With HSE, we obtain for rhombohedral Sb4Te3 (R-3m) (remark: doubtful) a calculated largest energy gap near the Fermi level of 0.311 eV and a calculated energy of the lowest unoccupied state relative to the highest occupied state of 0.311 eV. With HSE, we obtain for the Li_{Zn} defect (site 1 of 3) in monoclinic magnesium cadmium zinc sulfide MgCd2Zn3S6 (Cm) (substitution level 1/9) (remark: doubtful: the k-mesh, or the interpolation on it, may be too coarse) a calculated largest energy gap near the Fermi level of 3.001 eV. With DFT-LDA, we obtain for the Sc_{Ni} defect in ilmenite TiNiO3 (R-3) (12.5% Sc doping) (remark: not the ground state) a calculated largest energy gap near the Fermi level of 0.563 eV and a calculated energy of the lowest unoccupied state relative to the highest occupied state of 0.000 eV. With r²SCAN, we obtain for the H_{O} defect (4-fold site) in tetragonal barium uranium copper oxide Ba2UCuO6 (I4/m) (substitution level 1/18) a calculated largest energy gap near the Fermi level of 0.511 eV and a calculated energy of the lowest unoccupied state relative to the highest occupied state of 0.000 eV. Calculations on the N_{S} defect in orthorhombic In2BaS2Se2 (Cccm) (substitution level 1/8) with HSE03 yield a calculated largest energy gap near the Fermi level of 1.785 eV, a calculated energy of the lowest unoccupied state relative to the highest occupied state of 1.785 eV, a total magnetic moment per cell of 1 Bohr magnetons and a highest spin magnetic moment among all atomic sites of 0.768 Bohr magnetons. With DD-RSH-CAM, we obtain for Hf2Zr2S3Se5 (Pm) a calculated largest energy gap near the Fermi level of 1.219 eV and a calculated energy of the lowest unoccupied state relative to the highest occupied state of 1.219 eV. Calculations on the Na_{Sr} defect (14-fold site) in tetragonal strontium bismuth oxide Sr5Bi2O2 (P4/mmm) (substitution level 1/20) with HLE16 yield a calculated largest energy gap near the Fermi level of 1.044 eV and a calculated energy of the lowest unoccupied state relative to the highest occupied state of 0.000 eV. With r²SCAN, we obtain for the B_{C} defect in tetragonal rubidium copper carbide RbCuC2 (P42/mmc) (substitution level 1/16) (remark: doubtful) a calculated largest energy gap near the Fermi level of 1.355 eV and a calculated energy of the lowest unoccupied state relative to the highest occupied state of 0.000 eV. With HSE, we obtain for the neutral O_{i} defect in tetragonal potassium nickel oxide K3NiO2 (P42/mnm) (24-site supercell) (remark: doubtful) a calculated largest energy gap near the Fermi level of 1.087 eV. Calculations on a neutral Se vacancy (site 1 of 3) in Ga4TeSe3 (Pmn21) (32-atom cell) with MN12-SX yield a calculated largest energy gap near the Fermi level of 0.822 eV and a calculated energy of the lowest unoccupied state relative to the highest occupied state of 0.822 eV. With GW (G0W0@r2SCAN), we obtain for Fe substituting for Ti in TiO2-II (Pbcn) (1 in 8) a calculated largest energy gap near the Fermi level of 1.344 eV and a calculated energy of the lowest unoccupied state relative to the highest occupied state of 1.344 eV. Measurements on TiO2 (Pbcn) find a band gap of 3.18 eV (powder, nanostructure, valence-loss EELS and UV-VIS diffuse reflectance). With DFT-LDA, we obtain for the neutral Hg_{i} defect in rhombohedral mercury rhodium fluoride HgRhF6 (R-3) (32-site supercell) a calculated largest energy gap near the Fermi level of 0.951 eV and a calculated energy of the lowest unoccupied state relative to the highest occupied state of 0.000 eV. With r2SCAN0, we obtain for the neutral v_{Zn} defect (site 2 of 5) in rhombohedral magnesium zinc oxide Mg3Zn5O8 (R3m) (48-site supercell) a calculated largest energy gap near the Fermi level of 1.699 eV, a calculated energy of the lowest unoccupied state relative to the highest occupied state of 1.054 eV, a total magnetic moment per cell of 2 Bohr magnetons and a highest spin magnetic moment among all atomic sites of 0.670 Bohr magnetons. With DD-r2SCANH, we obtain for the Cs_{Ba} defect in orthorhombic BaSO4 (Pnma) (substitution level 1/8) a calculated largest energy gap near the Fermi level of 8.248 eV, a calculated energy of the lowest unoccupied state relative to the highest occupied state of 1.621 eV, a total magnetic moment per cell of 1 Bohr magnetons and a highest spin magnetic moment among all atomic sites of 0.417 Bohr magnetons. Calculations on the Co_{Ni} defect in monoclinic rubidium nickel arsenide Rb2NiAs2 (C2/c) (substitution level 1/6) with HSE yield a calculated largest energy gap near the Fermi level of 1.276 eV, a calculated energy of the lowest unoccupied state relative to the highest occupied state of 1.276 eV, a total magnetic moment per cell of 1 Bohr magnetons and a highest spin magnetic moment among all atomic sites of 1.343 Bohr magnetons. Calculations on the neutral v_{Mg} defect in tetragonal magnesium zinc oxide MgZn3O4 (I4/mmm) (40-site supercell) with r2SCAN0 (remark: doubtful: the moment doesn't fit the electron count, so bands are partly filled on this k-mesh) yield a calculated largest energy gap near the Fermi level of 3.691 eV, a calculated energy of the lowest unoccupied state relative to the highest occupied state of 0.000 eV, a total magnetic moment per cell of 1 Bohr magnetons and a highest spin magnetic moment among all atomic sites of 0.090 Bohr magnetons. In the lab, MgZn3O4 (alloy, P63mc) shows a band gap of 3.83 eV (film, optical absorption). Calculations on orthorhombic rubidium platinum sulfide Rb2Pt3S4 (Fmmm) with evGW0@PBEsol yield a calculated largest energy gap near the Fermi level of 2.279 eV and a calculated energy of the lowest unoccupied state relative to the highest occupied state of 2.279 eV. With HISS, we obtain for the Sr_{Rb} defect in monoclinic rubidium gallium chromium oxide RbGaCr2O8 (C2/m) (substitution level 1/4) a calculated largest energy gap near the Fermi level of 2.593 eV, a calculated energy of the lowest unoccupied state relative to the highest occupied state of 0.398 eV, a total magnetic moment per cell of 1 Bohr magnetons and a highest spin magnetic moment among all atomic sites of 0.509 Bohr magnetons. With HSE, we obtain for the S_{Se} defect in tetragonal yttrium cadmium selenide Y2CdSe4 (I41/amd) (substitution level 1/16) a calculated largest energy gap near the Fermi level of 1.510 eV and a calculated energy of the lowest unoccupied state relative to the highest occupied state of 1.510 eV. Calculations on a neutral Sb-on-In antisite in InSb3S6 (Cmc21) (40-atom cell) with HSE06+D3(BJ) yield a calculated largest energy gap near the Fermi level of 1.587 eV and a calculated energy of the lowest unoccupied state relative to the highest occupied state of 1.587 eV. Calculations on the Te_{W} defect in 2H-WSe2 (substitution level 1/8) with DD-r2SCANH (remark: doubtful) yield a calculated largest energy gap near the Fermi level of 0.307 eV and a calculated energy of the lowest unoccupied state relative to the highest occupied state of 0.307 eV. Experiment gives undoped WSe2 (2H, P63/mmc) a band gap of 1.3 eV (time-resolved ARPES). Calculations on the neutral Te_{Cd} defect (site 3 of 3) in trigonal magnesium cadmium mercury telluride MgCd3Hg2Te6 (P3m1) (36-site supercell) with HSE yield a calculated largest energy gap near the Fermi level of 0.790 eV and a calculated energy of the lowest unoccupied state relative to the highest occupied state of 0.790 eV. Calculations on the Sn_{Ti} defect in monoclinic titanium ruthenium oxide TiRuO3 (P21/m) (substitution level 1/8) with HSE12 yield a calculated largest energy gap near the Fermi level of 2.537 eV and a calculated energy of the lowest unoccupied state relative to the highest occupied state of 2.537 eV. With DD-RSH-CAM, we obtain for the Cr_{Ga} defect in zinc-blende GaN (6.25% Cr doping) (remark: doubtful: the cells may be in different spin or electronic states, so their differences needn't come from the stated change) a calculated largest energy gap near the Fermi level of 1.728 eV and a calculated energy of the lowest unoccupied state relative to the highest occupied state of 1.728 eV. In experiments on undoped GaN (cubic, F-43m), the band gap is 3.23 eV (300 K).